At the PBEsol level, the (11-20) facet of NiPtRu2 (P3m1, trigonal) (film thickness 5.4 Å) shows a calculated VBM–CBM gap of 0.00 eV.

According to PBE, MgZnSe2 (P63mc) has a volume per atom of 25.3 Å3/atom.

At the r²SCAN level, GeSe6Sn2 (C2/m, monoclinic) shows a calculated direct gap Eg,dir of 0.590 eV.

According to PBEsol, a Pb_Na center in rock salt FNa (Fm-3m, cubic) (sublattice concentration 1/16) has a lattice parameter a of 4.730 Å, a ⟨dNN⟩ (dopant site, 6-fold coordination) of 2.530 Å and a change in cell volume per atom of 6.784 %.

At the PBE level, a (100)-oriented film of Al3Nb (approximately 8 Å thick, with Ni on the outermost Al sites) shows a work function φ of 3.94 eV.

At the PET-MAD-S 1.6 (machine-learned potential) level, Al2In3P3Sb2 (Cm) shows a longitudinal wave speed cL in a polycrystal of 4.651 km s⁻¹, a transverse elastic wave velocity in the polycrystal of 2.561 km s⁻¹ and a Debye temperature from elastic constants of 283.8 K.

According to PBEsol+D3, a sheet of In4Se3S (C2/m) (2 layers) has a VBM depth below vacuum of 5.71 eV.

According to LDA, the (101) facet of SeTl (I4/mcm, tetragonal) (film thickness 5.2 Å) (remark: doubtful: the cells may differ in a second way, such as a distortion that only some of them made, so their differences needn't come from the stated change) has a VBM depth below vacuum of 5.22 eV.

As measured, GeTe (R3m) has a band gap of 0.6 eV (distorted rock salt). At the HSE06@PBE level, α-GeTe (R3m) shows a calculated VBM–CBM gap of 0.61 eV.

In experiments on NiFe (tetrataenite, P4/mmm), the density is 8.28 g/cm³. According to PBEsol, NiFe (C2/m) has a lattice parameter a of 8.198 Å, a unit-cell parameter b of 2.477 Å, a c of 4.322 Å, a mass per unit volume of 8.803 g cm⁻³, a mean nearest-neighbour distance of 2.425 Å and a conventional-cell β of 100.1 deg.

At the PBEsol level, a V_Cl (q = 0) center (site 1 of 2) in BrCl4Na5 (R-3m, rhombohedral) (30-atom host supercell, chemical potentials taken from the elemental phases) shows a defect formation enthalpy ΔHf of 4.47 eV.

At the PET-OMat-S (machine-learned potential) level, the (100) facet of MgTe3 (P-421m, tetragonal) (film thickness 7.8 Å) (remark: doubtful: the cells may differ in a second way, such as a distortion that only some of them made, so their differences needn't come from the stated change) shows an E_surf of -0.11 J m-2.

According to PBEsol, AlGaInS6Sc (Cm, monoclinic) has a ΔEf of -1.02 eV per atom.

At the PBEsol level, a Ge_As center (next to 3 Ca and 6 Cd) in AlAsCa2Cd2 (P-6, hexagonal) (sublattice concentration 1/6) shows a lattice parameter a of 7.436 Å, a c of 8.654 Å, a ⟨dNN⟩ (dopant site, 9-fold coordination) of 2.933 Å and a change in cell volume per atom of -0.372 %.

According to PBE, a (100)-oriented film of N5Sc3Y2 (approx. thickness: 10 Å, orientation: {211} (parent cubic basis), substitution: In for outermost Y) has a work function φ of 5.01 eV.

At the r2SCAN+D3(BJ)-ATM level, a Cu_Sn (q = 0) center (site 4 of 6) in AuCuSn2 (P3m1, trigonal) (36-atom supercell) shows a density of states within about 0.4 eV of the Fermi energy of 0.330 states/eV per atom.

At the PBE level, AlLiSi (P4/nmm, tetragonal) shows a density of states within about 0.4 eV of the Fermi energy of 0.159 states/eV per atom.

At the PBE level, a V_S (q = 0) center (site 2 of 3) in HfS3SeSn (P3m1, trigonal) (24-atom supercell) (remark: doubtful: the moment doesn't fit the electron count, so bands are partly filled on this k-mesh) shows a total spin magnetic moment of the cell of 1.541 μB and a largest atomic spin magnetic moment of 0.179 μB.

At the rev-vdW-DF2 level, a Va_V (q = 0) center in MoSeTe3V (P3m1, trigonal) (24-atom supercell) shows an average outward breathing displacement of the defect's nearest neighbours of 0.016 Å and a max. displacement of host atoms of 0.035 Å.

At the PBE level, an Ir_Rh center in Co3RhSi4 (R3, rhombohedral) (in-plane biaxial strain of +1.6%, (0001) orientation (pseudocubic {111}), 1-in-4 substitution) shows a lattice parameter a of 6.471 Å, a c of 7.775 Å, a ⟨dNN⟩ (dopant site, 13-fold coordination) of 2.633 Å and a change in cell volume per atom of 0.105 %.

At the SevenNet-l3i5 (machine-learned potential) level, CdO2Zn (P4/mmm, tetragonal) shows an ω_max(Γ) of the simulation cell of 459.3 cm-1.

At the PBE+D3 level, Ga substituting for Sn in SnSi2O6 (C2) (1 in 4) shows a total spin magnetic moment of the cell of 1 μB and a largest atomic spin magnetic moment of 0.182 μB.

At the PBE+D3(BJ) level, a 2D form of Bi3SbTe6 (Cm, monoclinic) (2-layer slab) (remark: doubtful) shows a VBM depth below vacuum of 4.87 eV.

At the rVV10 level, Al2B12CN13 (P1) (far pair) shows a total spin magnetic moment of the cell of 2 μB and a largest atomic spin magnetic moment of 0.245 μB.

In experiments on CdSe (F-43m), the Young's modulus is 53 GPa (film, on GaSb (211)B substrate, nanoindentation). In experiments on CdSe (P63mc), the shear modulus is 15.29 GPa (polycrystal, 295 K, from pulse-echo speeds of sound) and the Poisson's ratio is 0.37. According to PET-OMAD-S (machine-learned potential), cubic CdSe (F-43m, cubic) has a G_VRH of 14.65 GPa, an isotropic Young's modulus in the Voigt–Reuss–Hill (VRH) scheme of 40.12 GPa, an elastic tensor component C11 of 62.15 GPa, an elastic tensor component C12 of 45.66 GPa, an elastic tensor component C44 of 21.52 GPa and a Poisson's ratio from the Hill-averaged bulk and shear moduli of 0.369.

At the SevenNet-0 (machine-learned potential) level, the (010) facet of GeNi2Si (Pmn21, orthorhombic) (film thickness 16.2 Å) shows an E_surf of 1.31 J m-2.

At the r²SCAN level, an Au_Mg center in MgPbSeTe (R3m, rhombohedral) (dopant: Au, 25%) shows a lattice parameter a of 4.250 Å, a c of 21.02 Å, a ⟨dNN⟩ (dopant site, 6-fold coordination) of 2.914 Å and a change in cell volume per atom of -1.119 %.

According to LDA, AgCoCu3 (Imm2, orthorhombic) has a density of states within about 0.2 eV of the Fermi energy of 0.938 states/eV per atom, a spin polarisation in the vicinity of the Fermi level of -68.32 % and a largest atomic spin magnetic moment of 1.692 μB.

According to PBE+D4, Bi4Se3Te3 (P2/m, monoclinic) has a calculated VBM–CBM gap of 0.16 eV.

At the PBEsol level, the (110) surface of Fe3Si (Fm-3m) (5.9 Å film) shows a magnetization M of 1.50 Bohr magnetons per atom.

At the vdW-DF-cx level, CoHfNiSi2 (I-4m2, tetragonal) shows a density of states within about 0.2 eV of the Fermi energy of 0.750 states/eV per atom and a largest atomic spin magnetic moment of 0.001 μB.

At the PBE level, Al8Cu2IrPt (P422, tetragonal) shows a volume per atom of 15.5 Å3/atom.